Simulation summary

Task: estimate the HSEsol result for Re2C (space group P63/mmc).
Answer: shear modulus (isotropic average) 317 GPa, Young's modulus of a randomly oriented polycrystal 776 GPa, ν (polycrystalline) 0.223, elastic constant C11 848 GPa, elastic constant C12 257 GPa and elastic constant C13 228 GPa

Q: What does r2SCAN+D4 give for C15 ZrMo2 (space group Fd-3m)?
A: The shear modulus (isotropic average) is 61.1 GPa, the Young's modulus of a randomly oriented polycrystal is 166 GPa, the ν (polycrystalline) is 0.360, the elastic constant C11 is 269 GPa, the elastic constant C12 is 163 GPa and the elastic constant C13 is 163 GPa.
In the lab, it shows a shear modulus of 66.1 GPa (C15 Laves, polycrystal, sample with 5% Mo, corrected for porosity, ultrasonic pulse-echo).

Q: What does r2SCAN+D3 give for TiP-type MoC?
A: The shear modulus (isotropic average) is 143 GPa, the Young's modulus of a randomly oriented polycrystal is 378 GPa, the ν (polycrystalline) is 0.323, the elastic constant C11 is 548 GPa, the elastic constant C12 is 165 GPa and the elastic constant C13 is 328 GPa.
In the lab, MoC (hexagonal) shows a Poisson's ratio of 0.204.

Task: estimate the BLYP result for alpha-Sc.
Answer: shear modulus (isotropic average) 30.4 GPa, Young's modulus of a randomly oriented polycrystal 76.5 GPa, ν (polycrystalline) 0.256, elastic constant C11 95.1 GPa, elastic constant C12 34.6 GPa and elastic constant C13 28.6 GPa
As measured, Sc (P63/mmc) has a shear modulus of 29.1 GPa (CRC handbook value), a Young's modulus of 75.5 GPa (296 K, low reliability), a Poisson's ratio of 0.279 (hcp, α, 298 K), a C11 of 99.3 GPa (hcp, single crystal, 298 K), a C12 of 39.7 GPa (295 K, measured values compiled by Hearmon) and a C13 of 29.4 GPa (295 K, measured values compiled by Hearmon).

Task: estimate the PBE0 result for α-Zr (space group P63/mmc).
Answer: shear modulus (isotropic average) 56.4 GPa, Young's modulus of a randomly oriented polycrystal 142 GPa, ν (polycrystalline) 0.263, elastic constant C11 176 GPa, elastic constant C12 62.7 GPa and elastic constant C13 61.3 GPa
Measurements on Zr (P63/mmc) find a shear modulus of 36.3 GPa (sound velocities), a Young's modulus of 98 GPa (hcp), a Poisson's ratio of 0.34 (polycrystal, crystal bar), a C11 of 143.5 GPa (hexagonal, single crystal, 298 K), a C12 of 72.8 GPa (single crystal, ultrasonic) and a C13 of 67 GPa (hexagonal, single crystal, 298 K).

Q: What does revPBE+D3 give for CeRhIn5 (space group P4/mmm)?
A: The shear modulus (isotropic average) is 47.7 GPa, the Young's modulus of a randomly oriented polycrystal is 119 GPa, the ν (polycrystalline) is 0.248, the elastic constant C11 is 147 GPa, the elastic constant C12 is 36.0 GPa and the elastic constant C13 is 51.9 GPa.
In experiments on it, the C11 is 146.7 GPa (tetragonal HoCoGa5 type, single crystal, 300 K, resonant ultrasound spectroscopy), the C12 is 45.8 GPa (tetragonal HoCoGa5 type, single crystal, 300 K, resonant ultrasound spectroscopy) and the C13 is 54 GPa (tetragonal HoCoGa5 type, single crystal, 300 K, resonant ultrasound spectroscopy).

Task: estimate the r2SCAN+rVV10 result for bismuthinite (Bi2S3) (space group Pnma).
Answer: shear modulus (isotropic average) 19.1 GPa, Young's modulus of a randomly oriented polycrystal 48.7 GPa, ν (polycrystalline) 0.276, elastic constant C11 43.3 GPa, elastic constant C12 22.8 GPa and elastic constant C13 18.9 GPa
In experiments on it, the Young's modulus is 41.5 GPa.

Q: What does DFT (PBEsol) give for Ta4AlC3 (space group P63/mmc)?
A: The shear modulus (isotropic average) is 160 GPa, the Young's modulus of a randomly oriented polycrystal is 395 GPa, the ν (polycrystalline) is 0.236, the elastic constant C11 is 465 GPa, the elastic constant C12 is 159 GPa and the elastic constant C13 is 153 GPa.
Measurements on it find a shear modulus of 132 GPa, a Young's modulus of 324 GPa (β, 413 MAX phase) and a Poisson's ratio of 0.23 (β).

Task: estimate the RPBE result for W5B21 (space group P63/m).
Answer: shear modulus (isotropic average) 236 GPa, Young's modulus of a randomly oriented polycrystal 550 GPa and ν (polycrystalline) 0.165

Task: estimate the SCAN result for CaB6 (space group Pm-3m).
Answer: shear modulus (isotropic average) 93.9 GPa, Young's modulus of a randomly oriented polycrystal 235 GPa, ν (polycrystalline) 0.251, elastic constant C11 462 GPa, elastic constant C12 4.6 GPa and elastic constant C13 4.6 GPa
Measurements on it find a Young's modulus of 452 GPa (CaB6 type).

Task: estimate the PBE+D3 result for cattierite (CoS2).
Answer: shear modulus (isotropic average) 85.8 GPa, Young's modulus of a randomly oriented polycrystal 209 GPa, ν (polycrystalline) 0.218, elastic constant C11 248 GPa, elastic constant C12 61.8 GPa and elastic constant C13 61.8 GPa

Task: estimate the BEEF-vdW result for TbN (space group Fm-3m).
Answer: shear modulus (isotropic average) 119 GPa, Young's modulus of a randomly oriented polycrystal 284 GPa, ν (polycrystalline) 0.195, elastic constant C11 318 GPa, elastic constant C12 74.5 GPa and elastic constant C13 74.5 GPa

Task: estimate the r2SCANh result for Ca2N (space group R-3m).
Answer: shear modulus (isotropic average) 16.1 GPa, Young's modulus of a randomly oriented polycrystal 42.1 GPa, ν (polycrystalline) 0.310, elastic constant C11 109 GPa, elastic constant C12 29.8 GPa and elastic constant C13 5.0 GPa

Task: estimate the rev-vdW-DF2 result for hcp Co (space group P63/mmc).
Answer: shear modulus (isotropic average) 113 GPa, Young's modulus of a randomly oriented polycrystal 290 GPa, ν (polycrystalline) 0.289, elastic constant C11 387 GPa, elastic constant C12 180 GPa and elastic constant C13 124 GPa
Measurements on Co (P63/mmc) find a shear modulus of 74.82 GPa (polycrystal, 298 K), a Young's modulus of 207 GPa (298 K), a Poisson's ratio of 0.32 (α (hexagonal)), a C11 of 307 GPa (hcp, 298 K), a C12 of 165 GPa (single crystal, 300 K) and a C13 of 102.7 GPa (hcp, single crystal, 298 K).

Task: estimate the revPBE+D3 result for rocksalt SnTe.
Answer: shear modulus (isotropic average) 30.7 GPa, Young's modulus of a randomly oriented polycrystal 75.8 GPa, ν (polycrystalline) 0.234, elastic constant C11 147 GPa, elastic constant C12 -2.1 GPa and elastic constant C13 -2.1 GPa
Experiment gives it a shear modulus of 20.8 GPa (isotropic average of measured elastic constants), a Young's modulus of 51.2 GPa (ultrasonic pulse echo), a Poisson's ratio of 0.267 (isotropic average of measured elastic constants), a C11 of 112.5 GPa (298 K) and a C12 of 7.5 GPa (298 K).

Task: estimate the B3LYP result for rocksalt LiF.
Answer: shear modulus (isotropic average) 50.0 GPa, Young's modulus of a randomly oriented polycrystal 122 GPa, ν (polycrystalline) 0.224, elastic constant C11 118 GPa, elastic constant C12 51.9 GPa and elastic constant C13 51.9 GPa
In experiments on it, the shear modulus is 45.8 GPa (300 K, sqrt(C44(C11-C12)/2) from single-crystal constants), the Young's modulus is 110 GPa, the Poisson's ratio is 0.225, the C11 is 114 GPa (single crystal, 298 K, adiabatic) and the C12 is 43.3 GPa (rock-salt).

Task: estimate the vdW-DF2 result for Ni (space group Fm-3m).
Answer: shear modulus (isotropic average) 69.7 GPa, Young's modulus of a randomly oriented polycrystal 182 GPa, ν (polycrystalline) 0.306, elastic constant C11 218 GPa, elastic constant C12 126 GPa and elastic constant C13 126 GPa
Experiment gives it a shear modulus of 77 GPa (approximate), a Young's modulus of 206 GPa (fcc), a Poisson's ratio of 0.306 (isotropic, unmagnetised), a C11 of 245 GPa (fcc) and a C12 of 150.8 GPa (0 K).

Q: What does optB88-vdW give for rock-salt MgS (space group Fm-3m)?
A: The shear modulus (isotropic average) is 54.6 GPa, the Young's modulus of a randomly oriented polycrystal is 132 GPa, the ν (polycrystalline) is 0.211, the elastic constant C11 is 146 GPa, the elastic constant C12 is 41.8 GPa and the elastic constant C13 is 41.8 GPa.

Q: What does optB88-vdW give for euclase (BeAlSiO4(OH))?
A: The shear modulus (isotropic average) is 93.9 GPa, the Young's modulus of a randomly oriented polycrystal is 233 GPa, the ν (polycrystalline) is 0.238, the elastic constant C11 is 276 GPa, the elastic constant C12 is 83.0 GPa and the elastic constant C13 is 99.0 GPa.

Q: What does BLYP give for Ni3Si (space group Pm-3m)?
A: The shear modulus (isotropic average) is 79.0 GPa, the Young's modulus of a randomly oriented polycrystal is 207 GPa, the ν (polycrystalline) is 0.308, the elastic constant C11 is 260 GPa, the elastic constant C12 is 140 GPa and the elastic constant C13 is 140 GPa.
Experimentally, Ni3Si (Pm-3m) has a Young's modulus of 139.3 GPa.

Q: What does revPBE+D3 give for Li2GeO3 (space group Cmc21)?
A: The shear modulus (isotropic average) is 41.7 GPa, the Young's modulus of a randomly oriented polycrystal is 106 GPa, the ν (polycrystalline) is 0.266, the elastic constant C11 is 132 GPa, the elastic constant C12 is 50.4 GPa and the elastic constant C13 is 49.1 GPa.

Q: What does r2SCAN+rVV10 give for sillenite-type Bi12TiO20?
A: The shear modulus (isotropic average) is 35.7 GPa, the Young's modulus of a randomly oriented polycrystal is 91.1 GPa, the ν (polycrystalline) is 0.275, the elastic constant C11 is 139 GPa, the elastic constant C12 is 31.7 GPa and the elastic constant C13 is 31.7 GPa.
Experimentally, it has a C11 of 125 GPa (295 K) and a C12 of 28 GPa (295 K).

Task: estimate the HSEsol result for SrIn2As2 (space group P63/mmc).
Answer: shear modulus (isotropic average) 34.8 GPa, Young's modulus of a randomly oriented polycrystal 85.8 GPa, ν (polycrystalline) 0.234, elastic constant C11 103 GPa, elastic constant C12 30.0 GPa and elastic constant C13 29.8 GPa

Q: What does r2SCANh give for cubic ZrC?
A: The shear modulus (isotropic average) is 179 GPa, the Young's modulus of a randomly oriented polycrystal is 427 GPa, the ν (polycrystalline) is 0.197, the elastic constant C11 is 484 GPa, the elastic constant C12 is 110 GPa and the elastic constant C13 is 110 GPa.
In the lab, it shows a shear modulus of 172 GPa (single crystal, 298 K), a Young's modulus of 400 GPa (298 K), a Poisson's ratio of 0.2, a C11 of 472 GPa (rock salt, single crystal) and a C12 of 98.7 GPa (cubic, single crystal, 298 K).

Task: estimate the DFT (PBEsol) result for rock-salt PbSe (space group Fm-3m).
Answer: shear modulus (isotropic average) 30.0 GPa, Young's modulus of a randomly oriented polycrystal 75.8 GPa, ν (polycrystalline) 0.265, elastic constant C11 139 GPa, elastic constant C12 11.4 GPa and elastic constant C13 11.4 GPa
In the lab, it shows a shear modulus of 25.9 GPa (clausthalite), a Young's modulus of 64.8 GPa, a Poisson's ratio of 0.28, a C11 of 117.8 GPa (cubic, single crystal, 298 K) and a C12 of 19.7 GPa (rock salt, 77.4 K).

Task: estimate the RPBE result for ilmenite MgTiO3.
Answer: shear modulus (isotropic average) 78.3 GPa, Young's modulus of a randomly oriented polycrystal 199 GPa, ν (polycrystalline) 0.274, elastic constant C11 293 GPa, elastic constant C12 120 GPa and elastic constant C13 69.3 GPa

Task: estimate the revPBE result for NaClO3 (space group P213).
Answer: shear modulus (isotropic average) 9.60 GPa, Young's modulus of a randomly oriented polycrystal 24.2 GPa, ν (polycrystalline) 0.259, elastic constant C11 29.9 GPa, elastic constant C12 10.1 GPa and elastic constant C13 10.1 GPa
Measurements on it find a shear modulus of 13.56 GPa (cubic, 298 K, Hill average of single-crystal constants, resonance), a Poisson's ratio of 0.271 (cubic, 298 K, Hill average of single-crystal constants, ultrasonic pulse), a C11 of 49.9 GPa (single crystal, 293 K, ultrasonic) and a C12 of 14.2 GPa (cubic, single crystal, 298 K).

Q: What does optB86b-vdW give for inverse spinel Fe2TiO4 (space group Imma)?
A: The shear modulus (isotropic average) is 43.6 GPa, the Young's modulus of a randomly oriented polycrystal is 121 GPa and the ν (polycrystalline) is 0.382.

Q: What does HSE06 hybrid DFT give for B1 RbBr?
A: The shear modulus (isotropic average) is 6.68 GPa, the Young's modulus of a randomly oriented polycrystal is 17.0 GPa, the ν (polycrystalline) is 0.275, the elastic constant C11 is 29.2 GPa, the elastic constant C12 is 4.4 GPa and the elastic constant C13 is 4.4 GPa.
Experimentally, it has a shear modulus of 6.46 GPa (rock salt, single crystal, 300 K, Hill average of measured single-crystal constants, ultrasonic pulse), a Young's modulus of 16.71 GPa (NaCl structure, polycrystal, 298 K, Voigt-Reuss-Hill average of single-crystal constants, from single-crystal elastic constants), a Poisson's ratio of 0.297 (rock salt, single crystal, 300 K, Hill average of measured single-crystal constants, ultrasonic pulse), a C11 of 31.7 GPa (rock-salt, single crystal, 300 K) and a C12 of 4.8 GPa (NaCl type, single crystal, 298 K).

Q: What does r2SCAN+rVV10 give for NdScO3 (space group Pnma)?
A: The shear modulus (isotropic average) is 89.8 GPa, the Young's modulus of a randomly oriented polycrystal is 231 GPa, the ν (polycrystalline) is 0.284, the elastic constant C11 is 291 GPa, the elastic constant C12 is 118 GPa and the elastic constant C13 is 136 GPa.

Q: What does BLYP give for GaV4S8 (space group F-43m)?
A: The shear modulus (isotropic average) is 39.3 GPa, the Young's modulus of a randomly oriented polycrystal is 96.1 GPa, the ν (polycrystalline) is 0.223, the elastic constant C11 is 99.9 GPa, the elastic constant C12 is 36.7 GPa and the elastic constant C13 is 36.7 GPa.

Task: estimate the vdW-DF3-opt2 result for LiYF4 (space group I41/a).
Answer: shear modulus (isotropic average) 31.5 GPa, Young's modulus of a randomly oriented polycrystal 84.2 GPa, ν (polycrystalline) 0.334, elastic constant C11 121 GPa, elastic constant C12 57.7 GPa and elastic constant C13 62.6 GPa
In experiments on LiYF4 (I41/a), the shear modulus is 32 GPa, the Young's modulus is 75 GPa (tetragonal, single crystal, 300 K), the Poisson's ratio is 0.32, the C11 is 121 GPa (ultrasonic), the C12 is 60.9 GPa (single crystal) and the C13 is 52.6 GPa (single crystal).